First-principles data

| Compound | Symmetry | System | lab value | Theory | Remark | Result |
|---|---|---|---|---|---|---|
| SrGd2O4 | Pnma | - | - | PBE+U | - | ΔHf -3.6 eV per atom |
| tetragonal Cd₂LaTaN₄ (cadmium lanthanum tantalum nitride) | I4̄m2, No. 119 | under 12 GPa | - | TPSS | - | atomic volume 13 Å3/atom |
| cubic Pb₂HfTiO₆ (lead hafnium titanium oxide) | Fm3̄m, No. 225 | ε_biax = -1% in the (001) plane | - | LDA | - | atomic volume 12 Å3/atom |
| tetragonal Sr₂NbZrO₆ (strontium niobium zirconium oxide) | P4/mmm, No. 123 | - | - | PBE | - | stiffness matrix element C33 320.4 GPa; stiffness matrix element C44 64.09 GPa |
| monoclinic TaTe₂ | C2/m, No. 12 | [100] axis strained uniaxially by +2% | - | LDA (VWN) | - | density of states N(E) averaged over approximately EF ± 0.2 eV 0.360 states/eV per atom |
| monoclinic ordered Sn₀.₇₅Ge₀.₂₅O₂ | C2/m, No. 12 | ε_biax = +1.5% in the (010) plane | - | PET-OMat-S (machine-learned potential) | - | energy relative to the unstrained structure 4.361 meV/atom; average in-plane stress (tensile positive) 3.769 GPa |
| BN | F-43m | - | BN (hexagonal (layered), P63/mmc): smallest direct gap 6.42 eV (film, 300 K, photocurrent excitation spectroscopy) | GFN1-xTB (tight binding) | - | calculated minimum vertical band gap 9.876 eV |
| tetragonal Ti₂CN | P4/mmm, No. 123 | - | - | PET-OMat-S (machine-learned potential) | - | atomic volume 10 Å3/atom |
| NiCu3Al4 | P4/mmm | -1.5% biaxial strain in the (110) plane | - | PBEsol | - | atomic volume 12 Å3/atom |
| orthorhombic MgCr₂O₄ (magnesium chromium oxide) | Cmc2₁, No. 36 | - | - | vdW-DF-C09 | doubtful | directional harmonic mean hole mass ⟨1/mh*⟩⁻¹ 6.293 m₀ |
| tetragonal HfGeSi₂O₈ | I4̄m2, No. 119 | - | - | HSE06@PBE | - | calculated minimum vertical band gap 2.874 eV |
| Pt₃S₃Te₂Se | - | free-standing 2D crystal | - | PBE | - | unit cell dimension a 6.499 angstrom; average nearest-neighbour interatomic distance 2.505 angstrom; distance between the outermost atomic planes 2.662 angstrom; distance from sulfur to the closest atom in its first coordination shell 2.466 angstrom; longest S bond length in the first coordination shell 2.480 angstrom |
| cubic ordered In₀.₇₅Ga₀.₂₅As | P4̄3m, No. 215 | same cell size and shape as In₃GaP₄ | unstrained In0.75Ga0.25As (alloy, F-43m): band gap 0.57 eV (13 K, photoluminescence) | PBE+D3 | - | calculated band-gap energy 0.3 eV |
| orthorhombic PbWO₅ (lead tungsten oxide) | Amm2, No. 38 | - | - | HSE06 | - | calculated minimum vertical band gap 2.517 eV |
| HfVSiGeTe8 | - | sheet | - | PET-OMat-S (machine-learned potential) | - | ΔHf -0.3 eV per atom |
| orthorhombic Ba₂YNi₄O₈ (barium yttrium nickel oxide) | Cmmm, No. 65 | - | - | PBE | - | density of states N(E) averaged over approximately EF ± 0.4 eV 0.581 states/eV per atom; spin polarization ratio near the Fermi energy -30.87 %; largest on-site spin moment 0.385 Bohr magnetons |